Al4TiC4 [P-3m1], +2% uniaxial strain along [1-100]
functional: DFT (PBE)
D(E) averaged from about 0.4 eV below to about 0.4 eV above EF: 0.147 states/eV per atom
total energy per atom referenced to zero strain: 3.636 meV atom⁻¹
tension-positive uniaxial stress: 5.400 GPa

CuAlCr4S8 [F-43m]
functional: MACE-MPA-0 (machine-learned potential)
mean atomic volume: 17.6 Å^3/atom

CuAl3 [C2/m]
functional: EAM (force field)
mean atomic volume: 14.1 Å^3/atom

SrSnO3 [Imma]
functional: DFT (PBE)
mean atomic volume: 13.8 Å^3/atom
observed: SrSnO3 (Pnma): volume = 13.13 Å³/atom (diffraction)

Be2AsI [P3m1]
functional: DFT-LDA
lowest zone-center optical phonon frequency (negative if imaginary): 52.25 cm⁻¹

moissanite-6H (SiC), -1.2% biaxial strain in the (11-20) plane
functional: DFT (PBEsol)
cell length a: 3.055 angstrom
unit-cell parameter c: 14.93 angstrom
ρ_calc: 3.285 g/cc
mean nearest-neighbor separation: 1.869 angstrom
minimum first-shell coordination distance d_min of Si: 1.868 angstrom
maximum first-shell Si–neighbour separation r_max: 1.879 angstrom
observed: unstrained SiC (α (6H), P63mc): density = 3.2 g/cm³; unstrained SiC (α, P63mc): a = 3.082, c = 15.112 Å

CdCu [Amm2]
functional: DFT-LDA
D(E) averaged from about 0.2 eV below to about 0.2 eV above EF: 0.312 states/eV per atom
mean Fermi velocity ⟨vF⟩: 12.43 10⁵ m/s

ordered InTe0.25Se0.375S0.375 [Pm], +0.5% biaxial strain in the (001) plane
functional: PBE+D3(BJ)
mean atomic volume: 29.7 Å^3/atom

Ga6PN5 [P31m], +1.5% biaxial strain in the (0001) plane
functional: DFT-LDA
calculated direct band gap: 1.231 eV

ordered Cd0.25Mg0.75O [P3m1]
functional: PET-OMat-S (machine-learned potential)
C44: 38.73 GPa
ν_VRH: 0.333
polycrystalline longitudinal sound velocity: 6.399 km s⁻¹
transverse elastic wave velocity in the polycrystal: 3.204 km s⁻¹
Debye temperature (elastic): 450.8 K

Ru2IrCuAl2 [P4/mmm]
functional: SevenNet-0 (machine-learned potential)
remark: without LO-TO splitting
top zone-centre optical mode: 351 cm⁻¹

CoAuBi4 [C2/m]
functional: rev-vdW-DF2
D(E) averaged from about 0.2 eV below to about 0.2 eV above EF: 0.607 states/eV per atom